Calculated properties

DFT (PBEsol) run on ordered Sn₀.₃₇₅Si₀.₆₂₅ in I4̄2m finished: orientationally averaged effective hole mass (harmonic average) = 0.134 m_0, G_H = 42.54 GPa, VRH Young's modulus = 105.8 GPa, C11 = 110.1 GPa, C12 = 47.47 GPa
SevenNet-l3i5 (machine-learned potential) run on MgLa₂ in Cmcm, (001) plane strained biaxially by +1%, remaining dimensions unchanged (remark: without LO-TO splitting) finished: top zone-centre optical mode = 166 cm-1
r2SCAN meta-GGA run on TiCoSi in P6̄2m, under uniaxial strain of -1.2% in the [112̄0] direction finished: softest optical mode frequency at q = 0 (negative if unstable) = 101.4 cm-1
HSE06 hybrid DFT run on TaRh₂Cu in Pmmm finished: bulk modulus B = 228 GPa
DFT (PBEsol) run on Cu₂CdSiS₂Se₂ in Fmm2 (remark: without LO-TO splitting) finished: top zone-centre optical mode = 457 cm-1
HSE06 hybrid DFT run on ordered Hf₀.₇₅Zr₀.₂₅ in Pmm2 (remark: doubtful: it includes the strain energy of another functional's geometry) finished: ΔE_f = 0.00 eV/atom
DFT (PBEsol) run on Ba4AsP11 in P1 finished: mean atomic volume = 24.5 Å^3/atom
HSE06 hybrid DFT run on ordered Ge₀.₂₅Si₀.₇₅ in P4̄m2 finished: calculated band gap E_g = 0.96 eV
r2SCAN meta-GGA run on vanadium phosphide (VP) in I4₁md finished: mass density = 5.163 g/cc, ⟨d_NN⟩ = 2.375 Å, a-axis length = 3.156 Å, lattice constant c = 10.58 Å, average distance from the P site to its 6 nearest neighbors = 2.388 Å; vs measured: VP (P63/mmc): density = 5 g/cm³ (specific gravity)
r2SCAN meta-GGA run on TiRh₃ in Pm3̄m, under uniaxial strain of -1.5% in the [001] direction finished: mean atomic volume = 13.9 Å^3/atom; vs measured: unstrained TiRh3 (Pm-3m): volume = 13.96 Å³/atom (diffraction)
rVV10 run on PtGeSe2Te2 in P-1 finished: ΔE_f = -0.20 eV/atom
HISS run on FeIr2Rh2 in Cm (remark: not the ground state) finished: net magnetic moment μ = 0.89 μ_B/atom
DFT-LDA run on chalcopyrite silver indium sulfide in I4̄2d, (001) plane strained biaxially by -4.5%, remaining dimensions unchanged finished: E_strain = 48.23 meV per atom, mean biaxial stress (tension positive) = -8.126 GPa
DFT (PBEsol) run on Nb₆Mn₄AgPd in I4/mmm finished: speed of sound (longitudinal, polycrystalline) = 5.757 km s⁻¹, isotropic aggregate V_S = 2.857 km s⁻¹, θ_D from the mean sound velocity = 388.2 K
PET-OMAD-S (machine-learned potential) run on MgHg2ZnS4 in P3m1 finished: mean atomic volume = 23.0 Å^3/atom
PBEsol+SOC run on VWRhPt in Pmmm finished: density of states within about 0.2 eV of the Fermi energy = 0.570 states/eV per atom, mean Fermi velocity ⟨v_F⟩ = 5.478 10⁵ m/s